Computed values

We ran AM05 on SrN6 in #70 (remark: without LO-TO splitting) and found that its top zone-centre optical mode is 2137 cm-1.
We ran r²SCAN on In4PbS3 in I4/mmm (remark: without LO-TO splitting) and found that its top zone-centre optical mode is 205 cm-1.
We ran r²SCAN on Ca2AuZn2 in #71 (remark: without LO-TO splitting) and found that its top zone-centre optical mode is 211 cm-1.
When PbNb2GaSb2 in P-4m2 is calculated with PET-OMat-S (machine-learned potential) (remark: without LO-TO splitting), the top zone-centre optical mode is 206 cm-1.
When RaN2 in #15 is calculated with r²SCAN (remark: without LO-TO splitting), the top zone-centre optical mode is 1594 cm-1.
When InAlSb2 in R3m (-0.8% uniaxial strain along [11-20]) is calculated with HSE06 (remark: without LO-TO splitting), the top zone-centre optical mode is 323 cm-1.
We ran HSE06 on MgAu4Sn in F-43m (remark: without LO-TO splitting) and found that its top zone-centre optical mode is 216 cm-1.
When BSH in #11 (keeping the BSF lattice) is calculated with vdW-DF3-opt1 (remark: without LO-TO splitting), the top zone-centre optical mode is 2537 cm-1.
When ordered AlP0.4As0.4Sb0.2 in #160 is calculated with r²SCAN (remark: without LO-TO splitting), the top zone-centre optical mode is 455 cm-1.
When V2HfWS8 in #25 (keeping the V2TiWS8 lattice) is calculated with r2SCAN+D3(BJ) (remark: without LO-TO splitting), the top zone-centre optical mode is 422 cm-1.
We ran r²SCAN on spinel Mg2SiO4 (under biaxial strain of -1.2% in the (001) plane) (remark: without LO-TO splitting) and found that its top zone-centre optical mode is 847 cm-1. Experiment gives unstrained Mg2SiO4 (Fd-3m) a highest zone-centre phonon of 834 cm⁻¹ (Raman).
When La6Cu2SiGeSe14 in P3 is calculated with PET-MAD-S 1.6 (machine-learned potential) (remark: without LO-TO splitting), the top zone-centre optical mode is 432 cm-1.
When CClF3 in #36 (pressurized to 4 GPa) is calculated with rVV10 (remark: without LO-TO splitting), the top zone-centre optical mode is 1083 cm-1.
We ran GGA-PBEsol on ordered Ba0.5Sr0.5SeO4 in #148 (remark: without LO-TO splitting) and found that its top zone-centre optical mode is 870 cm-1.
When ordered Mg0.125Cd0.875S0.125Se0.875 in #156 (under biaxial strain of -0.5% in the (0001) plane) is calculated with GGA-PBEsol (remark: without LO-TO splitting), the top zone-centre optical mode is 301 cm-1.
We ran PET-OMAD-S (machine-learned potential) on GaAlS2Se in #8 (remark: without LO-TO splitting) and found that its top zone-centre optical mode is 483 cm-1.
We ran r²SCAN on Ti3Mn2Pd in #123 (keeping the Hf3Mn2Pd lattice) (remark: without LO-TO splitting) and found that its top zone-centre optical mode is 305 cm-1.
We ran HSE06 on Sc2In2AlN5 in R3m (remark: without LO-TO splitting) and found that its top zone-centre optical mode is 698 cm-1.
When Sc2PC in #166 is calculated with MACE-MPA-0 (machine-learned potential) (remark: without LO-TO splitting), the top zone-centre optical mode is 446 cm-1.
We ran SevenNet-l3i5 (machine-learned potential) on Ta4Nb2C3 in P31m (remark: without LO-TO splitting) and found that its top zone-centre optical mode is 666 cm-1.
When Au2RuBr6 in #148 is calculated with rVV10 (remark: doubtful; without LO-TO splitting), the top zone-centre optical mode is 215 cm-1.
We ran GGA-PBEsol on pyrochlore Sc2Si2O7 in #227 (biaxially strained by -3% in the (111) plane, cell otherwise fixed) (remark: without LO-TO splitting) and found that its top zone-centre optical mode is 962 cm-1.
When Ba2Sr2InGa3Al4 in I4mm is calculated with MACE-MPA-0 (machine-learned potential) (remark: without LO-TO splitting), the top zone-centre optical mode is 225 cm-1.
When TlBiS2 in R3m (on the lattice of TlBiSe2) is calculated with r²SCAN (remark: without LO-TO splitting), the top zone-centre optical mode is 229 cm-1.